First-principles data

Q: What does PBEsol give for Mo₃Ti₃C₄Si₂ (space group P3̄m1, No. 164)?
A: The density of states within about 0.4 eV of the Fermi level is 0.526 states/eV per atom.

Task: estimate the revPBE result for a free-standing 2D crystal of NbCrSe₄ (biaxial in-plane strain ε = -1.2%).
Answer: net moment 0.48 μB/atom

Task: estimate the r2SCAN result for a free-standing 2D crystal of indium monotelluride.
Answer: calculated band gap 1.88 eV

Q: What does PBEsol give for ordered Hf₀.₇₅Zr₀.₂₅O₂ (space group P4̄m2, No. 115)?
A: The static permittivity is 60.3.

Q: What does r2SCAN give for ordered Sn₀.₄₃₇₅Ge₀.₁₂₅Si₀.₄₃₇₅ (space group P3m1, No. 156) (at 2 GPa)?
A: The lattice constant a is 4.146 Å, the lattice constant c is 27.59 Å, the density is 4.740 g/cm³, the mean distance to the nearest neighbour is 2.506 Å, the shortest distance from Si to its first shell of neighbours is 2.327 Å and the longest distance from Si to its first shell of neighbours is 2.602 Å.

Q: What does PBEsol give for a sheet of FeS?
A: The work function is 4.87 eV.

Q: What does MACE-MPA-0 (machine-learned potential) give for TaScSr₂O₆ (space group P4/mmm, No. 123)?
A: The shear modulus (Hill average) is 88.27 GPa, the Young's modulus (Hill average) is 222.1 GPa, the elastic constant C11 is 318.5 GPa, the elastic constant C12 is 80.99 GPa, the elastic constant C13 is 75.35 GPa and the elastic constant C33 is 278.6 GPa.

Q: What does PBE give for nickel tungstate (space group P2/c, No. 13) (treated as non-magnetic)?
A: The energy relative to the ferromagnetic start is 608.1 meV per Ni atom.

Q: What does PET-OMAD-S (machine-learned potential) give for zincblende tungsten carbide?
A: The volume is 12.7 Å³/atom.
As measured, WC (P-6m2) has a volume of 10.38 Å³/atom (diffraction).

Q: What does PBE give for CdCuNiTi (space group P4mm, No. 99) (in the TiNiCuZn lattice)?
A: The density of states within about 0.2 eV of the Fermi level is 0.486 states/eV per atom and the mean Fermi velocity is 3.829 10⁵ m/s.

Q: What does r2SCAN give for SnTiBa₂O₆ (space group P4/mmm, No. 123) (ε_biax = -2.4% in the (100) plane, all other strains zero)?
A: The energy relative to the unstrained cell is 21.30 meV/atom and the mean in-plane stress, positive in tension is -11.31 GPa.

Task: estimate the MACE-MPA-0 (machine-learned potential) result for NbKO₂S (space group P4mm, No. 99) (biaxial ε∥ = +1.5%, (001) plane).
Answer: volume 19.9 Å³/atom

Task: estimate the WC result for NbVCN (space group P6̄m2, No. 187).
Answer: density of states within about 0.2 eV of the Fermi level 0.536 states/eV per atom and mean Fermi velocity 4.507 10⁵ m/s

Task: estimate the r2SCAN result for ordered Si₀.₅Sn₀.₅ (space group F4̄3m, No. 216).
Answer: longitudinal speed of sound in a polycrystal 5.172 km/s, transverse speed of sound in a polycrystal 3.071 km/s and elastic Debye temperature 336.6 K

Q: What does PET-OMat-S (machine-learned potential) give for MnRbTe₂ (space group I4̄m2, No. 119)?
A: The volume is 35.3 Å³/atom.

Task: estimate the PBE+D3(BJ) result for ordered AlSe₀.₇₅S₀.₂₅ (space group P3m1, No. 156).
Answer: bulk modulus 32 GPa